According to LDA, KMg4Bi3 in R-3m has a bulk modulus B of 28 GPa.

According to LDA, tetragonal InPS₄ in #82 (uniaxial [001] strain of +1%) has a calculated bandgap energy of 2.16 eV. When unstrained InPS4 (I-4) is measured, the band gap is 3.44 eV.

According to PET-OMat-S (machine-learned potential), orthorhombic AlGaSb₂ in #25 has an elastic-constant Debye temperature TD of 264.0 K.

At the LDA level, orthorhombic AlCuPt₂ in #47 shows a ΔHf of -0.70 eV atom⁻¹.

According to r2SCAN, tetragonal Ag₅CuPt₂ in #139 has a ΔHf of 0.01 eV atom⁻¹.

At the Hartree-Fock level, CuAlI4 in I-4 shows a cell volume per atom of 51.0 A^3/atom.

At the vdW-DF2 level, monoclinic Cl₄In₂KTl in #10 shows a ΔHf of -1.63 eV atom⁻¹.

According to DD-RSH-CAM, Na2AcYS4 in P2/m has a calculated bandgap energy of 4.13 eV.

According to r2SCAN, Na3VS2Se2 in Cmm2 has a lattice parameter a of 9.491 angstrom, a cell parameter along the b axis of 10.08 angstrom, a lattice parameter c of 6.926 angstrom, a density of 1.714 g/cm3 and an average nearest-neighbor distance of 2.423 angstrom.

At the WC level, tetragonal AlInTi₂ in #119 shows a DOS within ~0.2 eV of EF of 0.527 states/eV per atom and an average electron speed at the Fermi level of 2.516 10⁵ m/s.

According to HSE12s, hexagonal Cr₃N in #182 (-3% (0001) biaxial strain) (remark: without LO-TO splitting) has an ω_max(Γ) of 697 cm⁻¹.

At the PBEsol level, hexagonal FrO₂Y in #194 shows a static dielectric constant κ of 19.8.